First-principles data

Sc8Ir2CuAu3In2 (Pm) by r²SCAN → energy of formation -0.8 eV/atom
Co1 Er1 Si2 (No. 63) by PET-OMat-S (machine-learned potential) → energy of formation -0.8 eV/atom
C3 N1 Zr6 (No. 5) by DFT-LDA (remark: doubtful: it includes the strain energy of another functional's geometry) → energy of formation -1.1 eV/atom
As2 Mo2 P1 (No. 8) by DFT-LDA (remark: doubtful: it includes the strain energy of another functional's geometry) → energy of formation -0.4 eV/atom
Ni1 Si1 Th1 (No. 109) by r²SCAN+rVV10 → energy of formation -0.8 eV/atom
Ag8 In3 (No. 12) by r²SCAN+D3(BJ)-ATM+SOC (remark: doubtful: it includes the strain energy of another functional's geometry) → energy of formation -0.1 eV/atom
Mg1 Pb2 S2 Se1 (No. 164) by r²SCAN+rVV10 → energy of formation -1.0 eV/atom
minium (lead tetroxide) by HSE (remark: doubtful: it includes the strain energy of another functional's geometry) → energy of formation -1.0 eV/atom; vs measured: formation enthalpy -1.064 eV/atom (298 K, Kubaschewski thermochemical tables)
Bi2 Ca1 Rh1 (No. 129) by MACE-MPA-0 (machine-learned potential) → energy of formation -0.5 eV/atom
12H-cadmium(II) iodide (No. 164), 2D sheet, 1L nanosheet by DFT-LDA → energy of formation -1.0 eV/atom
Br2 Nb1 Se2 (No. 12) by DFT-LDA (remark: doubtful: it includes the strain energy of another functional's geometry) → energy of formation -1.0 eV/atom
HfZrGe2 (Pmc21) by rev-vdW-DF2 (remark: doubtful: it includes the strain energy of another functional's geometry) → energy of formation -0.7 eV/atom